First-principles data

CoRu3Pd4Si4 (I-42m) was studied in HSE06 hybrid DFT, where its density of states within about 0.4 eV of the Fermi energy equals 0.370 states/eV per atom, its spin polarization near the Fermi level equals -22.83 % and its maximum site-projected spin moment equals 2.070 Bohr magnetons.
Within PET-OMat-S (machine-learned potential), orthorhombic Sc2Cd (Cmcm) (lattice parameters set to Sc2Zn values) is found to have a lowest optical-branch frequency at the BZ center (negative for an imaginary mode) of 43.65 cm-1.
trigonal WMo5N3 (P3m1) was studied in vdW-DF2, where its volume equals 12.9 Å³ per atom.
NiRhCo8 (P4/m) was studied in r2SCAN+rVV10, where its density of states within about 0.4 eV of the Fermi energy equals 0.903 states/eV per atom, its spin polarization near the Fermi level equals -68.61 %, its maximum site-projected spin moment equals 1.995 Bohr magnetons and its ΔH_mix relative to RhCo4 (I4/m) and NiCo4 (I4/m) equals 4.586 meV atom⁻¹.
Within r2SCAN meta-GGA, Mg3ZnTe4 (R-3m) is found to have a D_calc of 5.247 g cm⁻³, an average nearest-neighbour interatomic distance of 2.937 Å, a length of lattice vector a of 4.168 Å, a cell parameter along the c axis of 40.94 Å and an average nearest-neighbor distance at the 6-coordinate Te site of 2.950 Å.
hexagonal BaIn2 (P6/mmm) was studied in DFT-LDA, where its elastic Debye temperature θ_D equals 188.6 K.
Within r2SCAN+rVV10, monoclinic CoInSi (P21/m) (under biaxial strain of +1% in the (010) plane) is found to have a volume of 15.4 Å³ per atom.
orthorhombic indium tantalate (Pnc2) was studied in GGA-PBEsol (remark: without LO-TO splitting), where its highest phonon wavenumber at q = 0 (without LO–TO splitting) equals 833 cm-1. Measurements on InTaO4 (P2/c) find a highest zone-centre phonon of 829 cm⁻¹ (powder, Raman scattering).
BaCu2InS4 (I-42m) was studied in GGA-PBEsol, where its density of states within about 0.2 eV of the Fermi energy equals 0.389 states/eV per atom, its Voigt–Reuss–Hill shear modulus equals 22.11 GPa, its Hill Young's modulus E_H equals 59.33 GPa, its C11 equals 114.2 GPa, its C12 equals 72.34 GPa and its C13 equals 42.04 GPa.
Within GGA-PBEsol, hexagonal CsEuS2 (P63/mmc) is found to have an enthalpy of formation of -1.66 eV/atom.
Within PET-OMat-S (machine-learned potential), orthorhombic Hf3Zr (Cmmm) is found to have a Voigt–Reuss–Hill shear modulus of 38.21 GPa, a Hill Young's modulus E_H of 100.2 GPa, a Voigt-Reuss-Hill Poisson ratio ν_VRH of 0.311, a polycrystalline longitudinal sound velocity of 3.479 km/s, a shear sound speed (polycrystalline) of 1.822 km/s and an elastic Debye temperature θ_D of 214.6 K.
Within vdW-DF-C09, orthorhombic Rb2LiBi (Cmcm) is found to have a lowest optical-branch frequency at the BZ center (negative for an imaginary mode) of 41.20 cm-1.
Within BEEF-vdW, tetragonal Ca2ScTaO6 (I4/m) is found to have an enthalpy of formation of -3.25 eV/atom.
Within rVV10, trigonal HfPt4Se9Te (P3m1) (+2.4% biaxial strain in (0001), no Poisson relaxation) is found to have a lowest optical-branch frequency at the BZ center (negative for an imaginary mode) of 14.11 cm-1.
Ga2Al2AsN3 (P3m1) was studied in r2SCAN meta-GGA, where its volume equals 14.2 Å³ per atom.
La3YB4S12 (Pm) was studied in r2SCAN meta-GGA, where its volume equals 23.6 Å³ per atom.
PtTe (P42/mmc) was studied in rev-vdW-DF2, where its calculated VBM–CBM gap equals 0.00 eV. Experiment gives PtTe (R-3m) a band gap of 0 eV (a metal, no gap).
Within GGA-PBEsol, cubic molybdenum diarsenide (Pa-3) is found to have a volume of 19.7 Å³ per atom. Experimentally, MoAs2 (C2) has a volume of 16.77 Å³/atom (diffraction).
orthorhombic Sn3GeO8 (Immm) was studied in r2SCAN meta-GGA, where its length of lattice vector a equals 6.239 Å, its length of lattice vector b equals 6.609 Å, its cell parameter along the c axis equals 6.627 Å, its D_calc equals 6.767 g cm⁻³ and its average nearest-neighbour interatomic distance equals 1.962 Å.
Within optB86b-vdW, hexagonal aluminum diboride (P6/mmm) is found to have a c-axis resistivity scaling figure of merit (ρ_0λ) of 6.793 10⁻¹⁶ Ω m².
Within GGA-PBEsol, trigonal ScAl5N6 (P31m) is found to have an enthalpy of formation of -1.53 eV/atom.
Within PET-OMAD-S (machine-learned potential), tetragonal BeMgSe2 (I-42d) is found to have a C44 of 36.68 GPa, a Voigt-Reuss-Hill Poisson ratio ν_VRH of 0.305, a polycrystalline longitudinal sound velocity of 4.985 km/s, a shear sound speed (polycrystalline) of 2.639 km/s and an elastic Debye temperature θ_D of 318.2 K.
Within vdW-DF2, tetragonal strontium digallide (I41/amd) is found to have an enthalpy of formation of -0.48 eV/atom.
Within HSE06 hybrid DFT, orthorhombic Zr3MoRu2Si3 (Amm2) is found to have a density of states within about 0.2 eV of the Fermi energy of 0.226 states/eV per atom.